DFT results

1. Ti₃W₂Zn intermetallic, (110)-oriented film, about 9 Å thick, with V for the outermost Ti: GGA-PBEsol nearest-neighbor distance averaged over all atoms 2.549 angstrom, vertical distance between the top and bottom atoms 6.789 angstrom, shortest interatomic distance between a substituted site and the remainder of the film 2.406 angstrom
2. V₅RhPt₄ intermetallic (space group P4/mmm): BEEF-vdW average DOS within approximately ±0.4 eV of the Fermi level 0.960 states/eV per atom
3. lanthanum scandium oxide (LaSc₃O₆) (space group R3), neutral Cu at an interstitial site (Cuᵢ), 40-atom cell, from the pure elements: GGA-PBEsol energy of formation 4.35 eV
4. Ba2CN2I2 (space group C2/m): GGA-PBEsol theoretical lowest direct band-gap energy E_dir 3.709 eV
5. zirconium tantalum silicide (Zr₄Ta₂Si₅) (space group C2/m): GGA-PBEsol V/N 19.1 Å³/atom
6. TiW2NbO8 (space group Pmm2), Ta substituting for W (site 2 of 2), 1 in 4: optB86b-vdW average DOS within approximately ±0.4 eV of the Fermi level 0.445 states/eV per atom
7. MgGeO₃ ilmenite: HSE06 hybrid DFT theoretical energy band gap 6.00 eV [experimental value: MgGeO3 (Pbca): optical gap = 5.68 eV (polycrystal, 295 K, diffuse reflectance)]
8. LiGe2As3 (space group Imm2): GGA-PBEsol V/N 22.8 Å³/atom
9. Sc₅ZrRh₄ intermetallic (space group P4/mmm), Ti dopant on a Sc site (TiSc) (site 1 of 3), 1 in 20: r2SCAN meta-GGA average DOS within approximately ±0.4 eV of the Fermi level 0.676 states/eV per atom
10. indium gallium zinc oxide (InGaZnO₄) (space group R3m), Tl dopant on a Zn site (TlZn), 1 in 4: HSE06 hybrid DFT theoretical largest spacing between adjacent energy levels near the Fermi level 2.152 eV, theoretical energy gap between occupied and unoccupied states 0.000 eV [experimental value: undoped InGaZnO4 (R-3m): band gap = 3.5 eV (single crystal)]
11. LiCaBi intermetallic (space group Pnma): HSE12s theoretical lowest direct band-gap energy E_dir 1.048 eV
12. barium copper bismuth telluride (BaCuBiTe₃) (space group P2₁/m), (0 1 0) surface, 4.4 Å film: HSE06 hybrid DFT nearest-neighbor distance averaged over all atoms 2.799 angstrom, slab thickness between the outermost nuclei 2.955 angstrom, shortest interatomic distance d_min 2.535 angstrom
13. La₁₄InSn intermetallic (space group P4/mmm), neutral La-site vacancy (VLa) (site 1 of 5), 32-atom cell, from the pure elements: HSE06 hybrid DFT (remark: doubtful: it includes the strain energy of another functional's geometry) energy of formation 1.34 eV
14. BaMgGe (space group P213): vdW-DF-C09 (remark: doubtful: it includes the strain energy of another functional's geometry) ΔHf -0.56 eV atom⁻¹
15. LaZrSbO6 (space group P312), (11-20) surface, 8.1 Å film: GGA-PBEsol electron affinity χ 4.12 eV
16. double perovskite CrCa₂SbO₆(0 1 0) surface, 8.3 Å film: HSE06 hybrid DFT work function φ 5.39 eV
17. potassium zinc phosphide (KZnP) (space group P6₃/mmc), Se dopant on a P site (SeP), 1 in 8: HSE06 hybrid DFT (remark: doubtful) net magnetic moment of the simulation cell (spin only) 0.500 μB, maximum spin magnetic moment on a single atom 0.021 μB
18. AlNb₂C MAX phase, W dopant on an Al site (WAl), 1 in 8: HSE06 hybrid DFT average DOS within approximately ±0.4 eV of the Fermi level 0.330 states/eV per atom
19. As₂Te₃ (space group C2/m): HISS theoretical energy band gap 0.48 eV [experimental value: As2Te3 (amorphous): optical gap = 0.83 eV (298 K, from (αħω)^1/2 extrapolation)]
20. ramsdellite TiO₂(1 0 0) surface, 18.8 Å film: WC ionization potential (IP) 7.89 eV [experimental value: TiO2 (anatase, I41/amd): ionisation energy = 7.3 eV (valence band maximum relative to vacuum)]
21. cadmium sulfide (CdS) (space group R3m), (112̄0) surface, 6.2 Å film: HSEsol (remark: doubtful: it includes the strain energy of another functional's geometry) surface formation energy 0.47 J/m^2
22. lanthanum manganese ruthenium phosphide (LaMnRuP₂) (space group I4̄m2), neutral interstitial P (Pᵢ), 25-atom cell: HSE06 hybrid DFT average DOS within approximately ±0.4 eV of the Fermi level 0.404 states/eV per atom
23. barium iridium oxide (Ba₂IrO₆) (space group P6₃mc), neutral Ir-site vacancy (VIr), 54-atom cell: r2SCAN meta-GGA mean radial shift ⟨Δr⟩ of the defect's first neighbours (negative if inward) -0.059 angstrom, maximum host-atom displacement Δr_max 0.752 angstrom
24. Zr₃RuRh₂ intermetallic (space group P3̄m1), (101̄0) surface, 11.9 Å film: r2SCAN meta-GGA nearest-neighbor distance averaged over all atoms 2.697 angstrom, slab thickness between the outermost nuclei 10.55 angstrom, shortest interatomic distance d_min 2.575 angstrom
25. MgLa₃Al intermetallic (space group Cmcm), (0 0 1) surface, 5.4 Å film: r2SCAN+D3(BJ)+SOC work function φ 3.12 eV
26. beta-Pt₃Nb: GGA-PBEsol average DOS within approximately ±0.4 eV of the Fermi level 0.519 states/eV per atom
27. Ca4CuSe5 (space group Immm): HSE06 hybrid DFT (remark: doubtful: it includes the strain energy of another functional's geometry) ΔHf -1.67 eV atom⁻¹
28. titanium vanadium selenide (TiV₂Se₆), neutral Se-site vacancy (v(Se)) (next to 2 Ti and 1 V) in a sheet, 27-atom cell: r2SCAN meta-GGA average DOS within approximately ±0.4 eV of the Fermi level 0.303 states/eV per atom, spin polarisation near the Fermi level 74.15 %, net magnetic moment of the simulation cell (spin only) 8 μB, maximum spin magnetic moment on a single atom 1.551 μB
29. silver bismuth selenide (Ag₃BiSe₄) (space group I4̄2m), Hg dopant on an Ag site (HgAg) (site 1 of 2), 1 in 12: GGA-PBEsol substitution energy E_sub -0.41 eV
30. NpIr2Si2 (space group P4/nmm), (100) surface, 8.2 Å film: DFT-LDA (remark: not the ground state) work function φ 4.55 eV
31. InSeO₃F(0 0 1) surface (space group P1̄), 6.5 Å film: vdW-DF3-opt1 (remark: doubtful: it includes the strain energy of another functional's geometry) surface formation energy 0.41 J/m^2
32. sodium magnesium indium selenide (NaMg₂InSe₄) (space group I4̄2m), (1 0 0) surface, 9.4 Å film: HSE06 hybrid DFT surface formation energy 0.59 J/m^2